According to r2SCAN, a 2D slab of cadmium iodide (CdI<sub>2</sub>) (+3% biaxial strain in its plane) has an ionization energy of 6.88 eV.
At the rev-vdW-DF2 level, TaW<sub>3</sub>S<sub>6</sub>Te<sub>2</sub> [P3m1, No. 156] (remark: doubtful: it includes the strain energy of another functional's geometry) shows a formation enthalpy of -0.76 eV/atom.
At the PBE level, PtPdSi<sub>2</sub> [Pmc2<sub>1</sub>, No. 26] (+3.6% biaxial strain in the (010) plane) shows a distance from palladium to the furthest atom in its first coordination sphere of 2.977 Å and a relative change in the (010) interplanar spacing of -3.404 %.
At the PBE+D3(BJ) level, Ag3AuCu2Sn2 [Amm2] (-0.75% biaxial strain in the (001) plane) shows an average DOS within approximately ±0.2 eV of the Fermi level of 0.265 states/eV per atom.
At the PBE+rVV10L level, MnFe5Sn2Ge2 [Cm] (remark: doubtful: it includes the strain energy of another functional's geometry) shows a formation enthalpy of -0.07 eV/atom.
At the rev-vdW-DF2 level, Sr3HfZr2O9 [P4/mmm] shows an electron effective mass of 0.49 m_e.
At the PBE level, CsCl-type SrCd shows a volume per atom of 33.3 Å³/atom. Measurements on SrCd (Pm-3m) find a volume of 32.07 Å³/atom (diffraction).
At the r2SCAN level, zinc-blende aluminum phosphide (+0.8% uniaxial strain along [110]) shows an ε<sub>s</sub> of 9.5. In experiments on unstrained AlP (zincblende, F-43m), the static permittivity is 9.8 (298 K).
At the SevenNet-l3i5+D3(BJ) (machine-learned potential) level, Sr2TiZrO6 [I4/m] shows a volume per atom of 13.0 Å³/atom.
At the HSE06 level, La2FeScO6 [P4/mmm] (at 10 GPa) shows a computed energy band gap of 0.00 eV.
According to r2SCAN, a 2D slab of ordered W<sub>0.5</sub>Mo<sub>0.5</sub>Se<sub>2</sub> has an ionization energy of 5.45 eV.
At the PBE level, Ti2IrPdSi4 [Pm] (+3% biaxial strain in the (001) plane, other dimensions held) shows an average DOS within approximately ±0.2 eV of the Fermi level of 0.613 states/eV per atom, a strain energy E<sub>s</sub> of 23.93 meV/atom and a ⟨σ<sub>∥</sub>⟩ (tension positive) of 7.848 GPa.
According to LDA, antifluorite potassium selenide (-1.5% biaxial strain in the (001) plane) has a strain energy E<sub>s</sub> of 1.836 meV/atom and a ⟨σ<sub>∥</sub>⟩ (tension positive) of -0.569 GPa.
According to PBE, rock-salt lead telluride [Fm-3m, No. 225] (-0.75% uniaxial strain along [111]) has a strain energy E<sub>s</sub> of 0.236 meV/atom and a stress along the uniaxial loading direction (positive for tension) of -0.280 GPa.
According to PET-OMAD-S (machine-learned potential), W2MoGeSi5 [Cm] has a softest optical mode frequency at q = 0 (negative if unstable) of 156.2 cm^-1.
According to WC, Ti2PdNiSi4 [Pm] (remark: doubtful) has an average DOS within approximately ±0.2 eV of the Fermi level of 0.330 states/eV per atom.